DFT results

[r2SCAN+rVV10] GeSSe, ultrathin sheet: electron affinity = 5.66 eV
[DFT (PBEsol)] IrCo3Si4 (#146): formation energy = -0.67 eV/atom
[PBE+U] Li2NiW2O8 (#2): lattice constant a = 5.031 Å, lattice constant b = 5.671 Å, lattice constant c = 5.882 Å [observed: a = 4.903, b = 5.597, c = 5.836 Å (powder XRD, on the paper's own axes)]
[mBJ] Fe2Se3O9 (P63/m), +3% uniaxial strain along [0001] (remark: not the ground state): largest spin moment on one atom = 4.158 μB
[r2SCAN meta-GGA] HfSnO4 (#65), -1% biaxial strain parallel to (001): energy relative to the unstrained cell = 3.154 meV/atom, mean in-plane stress, positive in tension = -3.843 GPa
[r2SCAN meta-GGA] rock-salt InN: calculated smallest direct gap = 1.286 eV [observed: InN (P63mc): band gap 0.7 eV (300 K, direct)]
[DFT (PBEsol)] GaAl2BN4 (#156): lattice constant a = 3.014 Å, lattice constant c = 9.763 Å, density = 4.119 g/cm³, mean distance to the nearest neighbour = 1.772 Å
[DFT-LDA] Mg2Zn3Se5 (R3m): volume = 23.4 Å³/atom
[DFT (PBEsol)] ordered Zr0.25Ti0.75O2 (#121), lattice fixed to that of Hf3ZrO8: mean distance to the nearest neighbour = 1.938 Å, mean distance from the Ti site to its 4 nearest neighbours = 1.935 Å
[DFT (PBEsol)] MnVNP (#9), +1.6% biaxial strain parallel to (001): volume = 11.0 Å³/atom
[DFT (PBE)] Hf2Ta5C7 (#139), [110] axis strained uniaxially by +3%: volume = 11.8 Å³/atom
[HSE06@PBE] beta-cristobalite SiO2 (#227), [001] axis strained uniaxially by +1.2%: calculated smallest direct gap = 7.199 eV [observed: unstrained SiO2 (P42/mnm): optical gap 8.75 eV (single crystal, 290 K, optical absorption threshold)]
[r2SCAN meta-GGA] ordered In0.25Ga0.75Se (#156), (0001) plane strained biaxially by -1.5%, remaining dimensions unchanged: calculated band gap = 1.27 eV
[r2SCAN meta-GGA] HfFe3 (#166): density of states within about 0.4 eV of the Fermi level = 0.887 states/eV per atom, spin polarisation near the Fermi level = -49.09 %, largest spin moment on one atom = 2.527 μB
[DFT-LDA] FeB-type HfSi (Pnma): lattice constant a = 6.785 Å, lattice constant b = 3.734 Å, lattice constant c = 5.173 Å, density = 10.47 g/cm³, mean distance to the nearest neighbour = 2.553 Å, shortest distance from Si to its first shell of neighbours = 2.438 Å [observed: a = 6.889, b = 3.772, c = 5.223 Å (diffraction, on the paper's own axes), density 10.27 g/cm³ (FeB type)]
[optB86b-vdW] Ni3Sn2Bi2 (#8): density of states within about 0.2 eV of the Fermi level = 0.512 states/eV per atom
[PBE+D3] rutile ZnF2 (P42/mnm), -1.5% uniaxial strain along [001]: electron effective mass = 0.43 m_e
[DFT (PBEsol)] ordered Al0.25Ga0.75Bi (#215), lattice fixed to that of AlGa3Sb4: mean distance to the nearest neighbour = 2.652 Å, mean distance from the Bi site to its 4 nearest neighbours = 2.653 Å
[MACE-MPA-0 (machine-learned potential)] ZrNb5C6 (C2/m): bulk modulus = 320 GPa
[DFT (PBEsol)] KLuS2 (#166), +3% biaxial strain parallel to (10-10): volume = 25.0 Å³/atom [observed: unstrained KLuS2 (R-3m): volume 24.61 Å³/atom (301 K, diffraction)]
[PET-OMAD-S (machine-learned potential)] monoclinic InGaO3 (C2/m), +1.6% biaxial strain in the (001) plane: volume = 12.6 Å³/atom [observed: unstrained InGaO3 (P63/mmc): volume 11.42 Å³/atom (diffraction)]
[DFT-LDA] TiTaCu6 (Pmm2) (remark: doubtful: it includes the strain energy of another functional's geometry): formation energy = -0.01 eV/atom
[PW91] RuPd (#123): volume = 14.5 Å³/atom
[DFT (PBEsol)] TaSe2, ultrathin sheet: density of states within about 0.2 eV of the Fermi level = 0.607 states/eV per atom
[SevenNet-0 (machine-learned potential)] ordered Hf0.25Ti0.75S2 (#115): formation energy = -1.12 eV/atom
[r2SCAN meta-GGA] Na4SnO4 (#2), -4.5% axial strain along [001] at fixed cross-section: calculated smallest direct gap = 2.766 eV
[DFT (PBEsol)] ordered CoGe0.5Si0.5 (#4), [001] axis strained uniaxially by -1.2%: lowest optical phonon at the zone centre (negative if imaginary) = 122.1 cm⁻¹
[TPSS] ordered In0.5Ga0.5N (#166): volume = 11.2 Å³/atom
[DFT (PBEsol)] SrPbTi2O6 (#123), +0.75% biaxial strain parallel to (001) (remark: without LO-TO splitting): highest zone-center phonon = 734 cm-1
[MACE-MPA-0+D3(BJ) (machine-learned potential)] ordered Na0.5Li0.5TaO3 (#38): formation energy = -2.82 eV/atom
[DFT-LDA] GaAl3O6 (R3), +0.75% biaxial strain in the (0001) plane: strain normal to the (0001) plane = -0.432 %
[DFT-LDA] 2H graphite (C), +1% biaxial strain parallel to (0001): lowest optical phonon at the zone centre (negative if imaginary) = 44.15 cm⁻¹